Crystal	Symmetry	System	Theory	Remark	Volume [Å3/atom]	observed
rhombohedral In$_{4}$As$_{3}$Sb	R3m	-0.5% equibiaxial strain in (0001)	PET-OMAD-S (machine-learned potential)	-	29.6	-
rock-salt YN	-	[001] axis strained uniaxially by +3%	r²SCAN	-	14.9	unstrained YN (Fm-3m): volume 14.50 Å³/atom (diffraction)
In2B2AsBi3	C2	-	DFT-LDA	-	25.3	-
rhombohedral Zr$_{3}$N$_{4}$	R$\bar{3}$m	-1.6% equibiaxial strain in (0001)	PET-OMAD-S (machine-learned potential)	-	11.8	unstrained Zr3N4 (I-43d): volume 10.94 Å³/atom (diffraction)
tetragonal Cu$_{2}$LuLaO$_{2}$Se$_{2}$	P4mm	+2% equibiaxial strain in (100)	r2SCAN+D4	-	17.2	-
HfTaNbAu	F-43m	-	r²SCAN	-	18.3	-
hexagonal SnCuAs	P6$_{3}$mc	-	PET-MAD-S 1.6 (machine-learned potential)	-	22.7	-
monoclinic AuCuTlRbI$_{4}$	C2	-	r2SCAN+D3(BJ)	-	37.7	-
NbPtCu4	F-43m	-	DFT-LDA	-	12.4	-
rhombohedral Zn$_{3}$Al	R$\bar{3}$m	-3% equibiaxial strain in (0001)	HSE	doubtful: it relaxed to a cell whose proportions differ from the given one's by over 8%	15.3	-
trigonal SnCaF$_{6}$	P312	-	r²SCAN	-	15.2	-
B11 AuTi	-	[001] axis strained uniaxially by +1.6%	rev-vdW-DF2	-	16.9	unstrained AuTi (Pm-3m): volume 17.23 Å³/atom (diffraction)
monoclinic Na$_{2}$KPOS$_{3}$	Cm	under 1.5 GPa pressure	r²SCAN	-	20.7	-
α-quartz SiO$_{2}$	-	[0001] axis strained uniaxially by +1%	non-SCC DFTB (tight binding)	-	12.4	unstrained SiO2 (P3221): volume 13.03 Å³/atom (diffraction)
TaVIr6Al4	I4/mmm	-	GGA-PBEsol	-	13.8	-
tetragonal Al$_{2}$Sr$_{3}$Se$_{6}$	I4/mmm	-	vdW-DF-cx	-	27.0	-
cubic InCoSb	F$\bar{4}$3m	-	HSE	-	19.0	-
tetragonal Pt$_{2}$Sc$_{3}$Mg	P4/mmm	-	PET-MAD-S 1.6 (machine-learned potential)	-	19.3	-
trigonal WZr$_{5}$C$_{3}$	P3m1	-	r²SCAN	-	16.4	-
hexagonal Li$_{6}$AsSb	P$\bar{6}$m2	-	GGA-PBEsol	-	17.5	-
MoIrGeSi	Cmmm	-	optPBE-vdW	-	14.5	-
Mg2Zn3S4Te	R3m	-0.75% biaxial strain in the (0001) plane	DFT-LDA	-	21.7	-
monoclinic Bi$_{3}$AuCu	P2$_{1}$/m	-	PET-OMat-S (machine-learned potential)	-	26.0	-
AlCl3	R-3	-	CHGNet 0.3.0+D3(BJ) (machine-learned potential)	-	21.6	AlCl3 (C2/m): volume 22.09 Å³/atom (diffraction)
LiSrP	P-6m2	+1.2% biaxial strain in the (11-20) plane	GGA-PBEsol	-	22.2	-
TaSiC2	R3m	-	GGA-PBEsol	-	12.2	-
rhombohedral SnSrO$_{3}$	R$\bar{3}$	-	PET-OMAD-S (machine-learned potential)	-	14.6	SnSrO3 (Pnma): volume 13.13 Å³/atom (diffraction)
hexagonal IrGe	P6$_{3}$/mmc	-	r2SCAN+SOC	-	16.2	IrGe (Pnma): volume 15.37 Å³/atom (diffraction)
K2Na2ThS4	C2/m	-	r²SCAN	-	30.1	-
Sc4InGeC2	P-6m2	-	r²SCAN	-	17.6	-
tetragonal In$_{2}$ScYN$_{4}$	I4/mmm	under 16 GPa pressure	DFT-LDA	-	11.5	-
monoclinic C$_{3}$BrN	P2$_{1}$/m	-	rVV10	doubtful: it relaxed to a cell whose proportions differ from the given one's by over 8%	18.4	-